Simulation summary

PBEsol predicts that the (100) surface of BaSrRuO4 (I4mm) (7.8 Å film) has a theoretical band gap of 0.0 eV.
vdW-DF-C09 predicts that HfMoN2 (P-6m2) has a density of states within about 0.4 eV of the Fermi level of 0.547 states/eV per atom.
PBE predicts that In_Si in zinc-blende Si₀.₅Ge₀.₅ (F4̄3m, No. 216) (1 in 27) (remark: doubtful: it includes the strain energy of another functional's geometry) has a substitution energy of 1.0 eV.
r2SCAN+D3(BJ)-ATM predicts that neutral V_N (next to 6 Ti) in Ti₅ZrN₆ (C2/m, No. 12) (24-atom cell) has a density of states within about 0.4 eV of the Fermi level of 0.416 states/eV per atom.
PBE predicts that NiPt₂CoSi₄ (Pm, No. 6) (under +0.5% of biaxial strain in the (001) plane (on the ordered crystal's own axes)) has a density of states within about 0.4 eV of the Fermi level of 0.275 states/eV per atom.
PBEsol gives the (010) face of ScCu (Cmcm, No. 63) (19.8 Å film) a surface energy of 1.3 J/m2.
rev-vdW-DF2 gives Br_Te (next to 3 Ti) in MoTiSe₂Te₂ (P3m1, No. 156) (1 in 8) a substitution energy of -1.3 eV.
LDA gives a neutral Sb vacancy in PbSb2O3S3 (Cm) (27-atom cell) a net spin moment of the cell of 1 μB and a largest spin moment on one atom of 0.248 μB.
PBE gives the (112̄0) face of AlTi (P6̄m2, No. 187) (8.6 Å film) a surface energy of 1.5 J/m2.
PBEsol predicts that NiPdCo (I4mm, No. 107) has a net magnetic moment of 0.9 μB/atom.
optB86b-vdW predicts that the (010) face of TiSiO₄ (Pmn2₁, No. 31) (9.0 Å film) (remark: doubtful: it includes the strain energy of another functional's geometry) has a surface energy of 1.0 J/m2.
PBE predicts that the (11-20) surface of Ga2NP (R3m) (3.6 Å film) has a mean distance to the nearest neighbour of 1.978 Å, a distance between the film's outermost nuclei of 2.670 Å and a shortest distance between two atoms of 1.863 Å.
LDA gives SnTiSr₂O₆ (I4/m, No. 87) a volume of 12 Å³/atom.
PBEsol predicts that neutral V_Sn in ordered Si₀.₅Ge₀.₂₅Sn₀.₂₅ (P3m1, No. 156) (36-atom cell, from the pure elements) (remark: doubtful: it includes the strain energy of another functional's geometry) has a formation energy of 1.3 eV.
PBE0@PBE gives neutral V_S (next to 2 Sn and 1 Zr) in a sheet of Sn₂ZrS₆ (27-atom cell) (remark: doubtful) an electron affinity of 4.7 eV.
r2SCAN predicts that L12 AuCu₃ (Pm3̄m, No. 221) has a volume of 13 Å³/atom. When it is measured, the volume is 13.08 Å³/atom (diffraction).
PW91 predicts that a film with its surfaces parallel to the (111) planes of PtFe₃ (about 9 Å thick) has a density of states within about 0.2 eV of the Fermi level of 1.220 states/eV per atom and a largest spin moment on one atom of 2.869 μB.
PBEsol gives ordered In₀.₂Ga₀.₄Al₀.₄Sb (R3m, No. 160) a lattice constant a of 4.397 Å, a lattice constant c of 53.85 Å, a density of 5.067 g/cm³, a mean distance to the nearest neighbour of 2.671 Å and a shortest distance between two atoms of 2.642 Å.
PBEsol gives the (100) surface of PdCu5 (C2/m) (6.3 Å film) (remark: doubtful: it includes the strain energy of another functional's geometry) a surface energy of 1.7 J/m2.
PBE gives neutral Zr_Hf in ordered Hf₀.₅Zr₀.₅O₂ (Pmmn, No. 59) (48-atom cell) a theoretical widest gap near the Fermi level of 4.190 eV and a theoretical gap between filled and empty levels of 4.190 eV.
LDA predicts that rock-salt TiN (Fm3̄m, No. 225) has a formation energy of -2.4 eV/atom. When it is measured, the formation enthalpy is -338 kJ/mol, or -1.75 eV/atom (rock-salt (B1), 293 K).
HSE06@PBE gives a two-dimensional structure of ordered Mg₀.₅Cd₀.₅Cl₂ an electron affinity of 3.2 eV.
PBE predicts that neutral V_In (next to 1 As and 3 P) in CuPt-ordered InP₀.₅As₀.₅ (R3m, No. 160) (28-atom cell) has a mean outward shift of the defect site's first shell of neighbours of -0.200 Å and a largest shift of a host atom of 0.342 Å.
PBE+D3(BJ) predicts that the (112̄0) face of AlGa₂BAs₄ (P3m1, No. 156) (5.8 Å film) has a theoretical smallest direct gap of 0.330 eV.